At the LDA level, RuCuAl2 (P4/mmm) shows a volume of 12.8 Å³ per atom. According to GGA-PBEsol, NbO4Ti (I-4m2) (+4.5% [001] uniaxial strain) has a mean transverse strain of -1.282 %. At the PET-OMat-S (machine-learned potential) level, Sr2IrO4 (distrontium iridium tetroxide) (I4/mmm) shows a volume of 14.2 Å³ per atom. When Sr2IrO4 (I41/acd) is measured, the volume is 13.89 Å³/atom (diffraction). According to LDA, InTe (indium(II) telluride) (R3m) has a shear modulus (Hill average) of 16.27 GPa, a Young's modulus (Hill average) of 41.60 GPa, an elastic constant C11 of 61.39 GPa, an elastic constant C12 of 21.59 GPa and an elastic constant C13 of 18.69 GPa. According to PBE+D3(BJ), GeSiC2 (P-6m2) (+1.5% biaxial strain in the (0001) plane) has a lattice constant a of 3.208 Å, a lattice constant c of 6.697 Å, a density of 3.470 g/cm³, a mean distance to the nearest neighbour of 1.852 Å, a shortest distance from Ge to its first shell of neighbours of 1.852 Å and a longest distance from Ge to its first shell of neighbours of 1.852 Å. According to GGA-PBEsol, Sr2HfSnO6 (P4/m) has a formation energy of -2.87 eV per atom. According to GGA-PBE, AuCuSn2 (Imm2) (+3% biaxial strain in the (100) plane) has a lattice constant a of 4.201 Å, a lattice constant b of 11.02 Å, a lattice constant c of 7.661 Å, a density of 9.329 g/cm³, a mean distance to the nearest neighbour of 2.740 Å and a shortest distance from Au to its first shell of neighbours of 2.753 Å. According to PET-MAD-S 1.6+D3(BJ) (machine-learned potential), MoS2Se2W (Cm) (-1% isotropic strain within the (100) plane) has a volume of 19.0 Å³ per atom. According to GGA-PBEsol, Ag3GeLa3Si2 (P-6) (+0.5% isotropic strain within the (0001) plane) has a calculated band gap of 0.00 eV. According to GGA-PBEsol, Cd4SeTe3 (Pmm2) (-3% biaxial strain in the (100) plane) has a hole mass (harmonic mean over directions) of 0.152 m_e, an energy relative to the unstrained cell of 13.11 meV/atom and a mean in-plane stress, positive in tension of -2.012 GPa. At the GGA-PBEsol level, GeMg4N8Si2Sn (P1) (-1% [001] uniaxial strain) shows a volume of 11.7 Å³ per atom. According to GGA-PBEsol, BaHf2O6Sr (P4/mmm) (remark: doubtful) has a hole mass (harmonic mean over directions) of 1.186 m_e.